First-principles data

- SiC (R-3m, rhombohedral): SevenNet-0 (machine-learned potential) (remark: without LO-TO splitting) highest-frequency Γ mode without LO–TO splitting 998 1/cm [experimental value: SiC (3C (zinc blende), F-43m): highest zone-centre phonon 797.5 cm⁻¹ (292 K, FTIR reflectance)]
- RuSbAs (Pmn2_1, orthorhombic): PET-OMat-S (machine-learned potential) (remark: without LO-TO splitting) highest-frequency Γ mode without LO–TO splitting 266 1/cm
- TaMoCSi (R3m, rhombohedral): SevenNet-l3i5 (machine-learned potential) (remark: without LO-TO splitting) highest-frequency Γ mode without LO–TO splitting 490 1/cm
- ZnMgO2 (P-3m1, trigonal), uniaxial strain ∥ [11-20]: -1.2%: rigid-ion Morse (force field) (remark: without LO-TO splitting) highest-frequency Γ mode without LO–TO splitting 725 1/cm
- HgScPd2 (Fm-3m, cubic), using the Pd2AuHg cell parameters: SevenNet-l3i5 (machine-learned potential) (remark: without LO-TO splitting) highest-frequency Γ mode without LO–TO splitting 170 1/cm
- GaIn5P6 (P31m, trigonal): GGA-PBE (remark: without LO-TO splitting) highest-frequency Γ mode without LO–TO splitting 332 1/cm
- VMoGeSi3 (Amm2): PET-MAD-S 1.6 (machine-learned potential) (remark: without LO-TO splitting) highest-frequency Γ mode without LO–TO splitting 378 1/cm
- CaF2 (P4_2/mnm, tetragonal), (001)-plane biaxial strain: +3.6%: LDA (remark: without LO-TO splitting) highest-frequency Γ mode without LO–TO splitting 422 1/cm [experimental value: unstrained CaF2 (fluorite, Fm-3m): highest zone-centre phonon 323 cm⁻¹ (single crystal, 300 K, Raman spectroscopy)]